Calculated properties

PBEsol gives LuPd2Sn (space group Fm-3m) a bulk modulus of 133 GPa.
SevenNet-l3i5 (machine-learned potential) gives NbTiMo (space group I4mm) (remark: doubtful: the cell is unstable against strain in DFT) a bulk modulus of 167 GPa.
PET-OMAD-S (machine-learned potential) gives CuS2 (space group Pa-3) a bulk modulus of 92 GPa. When CuS2 (Pa-3) is measured, the bulk modulus is 99 GPa (powder, synchrotron X-ray diffraction in a diamond anvil cell to 29.6 GPa).
PBEsol predicts that lithium beryllium phosphide (LiBeP) (space group P4/nmm) has a bulk modulus of 65 GPa.
PBEsol gives the La-Zn compound LaZn (space group Pm-3m) a bulk modulus of 53 GPa.
PBEsol gives beryllium zinc sulfide (BeZnS2) (space group R3m) a bulk modulus of 86 GPa.
PBEsol predicts that Ge has a bulk modulus of 68 GPa. Experimentally, Ge (Fd-3m) has a bulk modulus of 75.8 GPa (diamond cubic).
PBEsol gives In4AsN3 (space group P-43m) a bulk modulus of 104 GPa.
PBE predicts that rock-salt KF has a bulk modulus of 30 GPa. In the lab, it shows a bulk modulus of 30.2 GPa (NaCl structure).
PBEsol gives hafnium niobium carbide (HfNbC2) (space group P-3m1) a bulk modulus of 255 GPa.
PET-MAD-S 1.6 (machine-learned potential) gives B2 CaCd (space group Pm-3m) a bulk modulus of 35 GPa.
PBEsol gives rock-salt RbF a bulk modulus of 29 GPa. Experimentally, it has a bulk modulus of 28 GPa (single crystal, from single-crystal elastic constants).
MACE-MPA-0 (machine-learned potential) gives the Ti-Ru-Al compound Ti2RuAl (space group P4/mmm) a bulk modulus of 126 GPa.
PBEsol gives B3N2P (space group I-4m2) a bulk modulus of 274 GPa.
PBEsol predicts that L12 ScAl3 has a bulk modulus of 92 GPa. As measured, it has a bulk modulus of 99 GPa (L1_2, 298 K).
r2SCAN predicts that copper tantalum sulfide (Cu3TaS4) (space group I-42m) has a bulk modulus of 85 GPa.
PBEsol gives alpha-Ti a bulk modulus of 119 GPa. In experiments on it, the bulk modulus is 114 GPa (hcp alpha phase, compression experiment).
PBEsol predicts that TiCuAl (space group I4mm) has a bulk modulus of 133 GPa.
PBEsol predicts that vanadium cadmium nitride (V3CdN) (space group Pm-3m) has a bulk modulus of 213 GPa.
rigid-ion Morse (force field) predicts that calcium zinc oxide (CaZn3O4) (space group P-43m) has a bulk modulus of 124 GPa.
PBEsol predicts that indium gallium nitride (In2GaN3) (space group Immm) has a bulk modulus of 189 GPa.
PBEsol gives zirconium tungsten carbide (ZrWC2) (space group P-6m2) a bulk modulus of 308 GPa.
PET-OMAD-S (machine-learned potential) predicts that InAl2P2N (space group P3m1) has a bulk modulus of 93 GPa.
PBE+D3(BJ) gives 2H-SnS2 (space group P-3m1) (-1.6% biaxial strain in the (0001) plane) a bulk modulus of 39 GPa. When SnS2 (berndtite, P-3m1) is measured, the bulk modulus is 29 GPa (single crystal, linear P-V fit to 5 GPa, static compression).